{"compound": "PbAt2", "space_group": "R-3m", "system": "sheet, 3 layers", "method": "TASK", "electron affinity [eV]": 3.0}
{"compound": "MgCr2Te4", "space_group": "Fd-3m", "system": "neutral chromium monovacancy (VCr), 28-site supercell", "method": "PBEsol", "remark": "doubtful: the moment doesn't fit the electron count, so bands are partly filled on this k-mesh", "net spin moment of the cell [μB]": 18.56, "largest spin moment on one atom [μB]": 3.070}
{"compound": "(11-20)-oriented GaSiO3 surface", "space_group": "P-31m", "system": "film 9.4 angstroms in thickness", "method": "HSE06", "surface energy [J/m²]": 1.2}
{"compound": "Ti2AlSn", "space_group": "P4/mmm", "method": "HSEsol", "density of states within about 0.4 eV of the Fermi level [states/eV per atom]": 0.467}
{"compound": "(010)-oriented σ-Ni2P2O7 surface", "space_group": "P2_1/c", "system": "film 4.9 angstroms in thickness", "method": "BEEF-vdW", "remark": "not the ground state", "ionization energy [eV]": 7.0}
{"compound": "(100)-oriented Au2AgIn surface", "space_group": "I-4m2", "system": "film 8.2 angstroms in thickness", "method": "HSEsol+SOC", "remark": "doubtful", "density of states within about 0.2 eV of the Fermi level [states/eV per atom]": 0.320}
{"compound": "MgPtIn", "space_group": "I4mm", "system": "(100) surface, 12.1 Å film", "method": "PBEsol", "density of states within about 0.2 eV of the Fermi level [states/eV per atom]": 0.293}
{"compound": "AgSe2NbO7", "space_group": "Cmcm", "system": "Sb substituting for Se, 1 in 8", "method": "HSE06+D3(BJ)", "calculated widest gap near the Fermi level [eV]": 1.712, "calculated gap between filled and empty levels [eV]": 0.798, "net spin moment of the cell [μB]": 1, "largest spin moment on one atom [μB]": 0.255, "expt.": "undoped AgSe2NbO7 (Cmcm): band gap = 3.12 eV (powder, 295 K, diffuse reflectance)"}
{"compound": "FeCoPd2P2", "space_group": "P-4m2", "method": "r²SCAN-L", "density of states within about 0.4 eV of the Fermi level [states/eV per atom]": 0.597}
{"compound": "TiPdNiGa", "space_group": "F-43m", "method": "SevenNet-0 (machine-learned potential)", "lowest optical phonon at the zone centre (negative if imaginary) [cm⁻¹]": 31.51}
{"compound": "Hf3Ti2C2N3", "space_group": "R-3m", "method": "r²SCAN", "lattice constant a [Å]": 3.161, "lattice constant c [Å]": 38.56}
{"compound": "(001)-oriented V2Ni3 surface", "space_group": "Cmcm", "system": "film 6.1 angstroms in thickness", "method": "PBEsol", "mean distance to the nearest neighbour [Å]": 2.391, "distance between the film's outermost nuclei [Å]": 3.995, "shortest distance between two atoms [Å]": 2.377}
{"compound": "(100)-oriented La2AgCu surface", "space_group": "Pmn2_1", "system": "film 9.4 angstroms in thickness", "method": "r²SCAN", "work function [eV]": 3.1}
{"compound": "hexagonal delafossite ScCuO2", "system": "cerium-for-scandium substitution (CeSc), 1/8 substitution", "method": "PBEsol", "lattice constant a [Å]": 3.270, "lattice constant c [Å]": 11.27, "mean distance from the doped site to its 6 nearest neighbours [Å]": 2.285, "change in volume per atom [%]": 4.104}
{"compound": "Bi4S3OTe2", "space_group": "C222", "method": "rMS-RPBEl", "density of states within about 0.4 eV of the Fermi level [states/eV per atom]": 0.398}
{"compound": "Sr2Ir4ZnSn3", "space_group": "P-4m2", "system": "neutral antisite iridium on the tin sublattice (IrSn) (4-fold site), relative to the pure elements, supercell of 30 atoms", "method": "BEEF-vdW", "remark": "doubtful: it includes the strain energy of another functional's geometry", "formation energy [eV]": 1.1}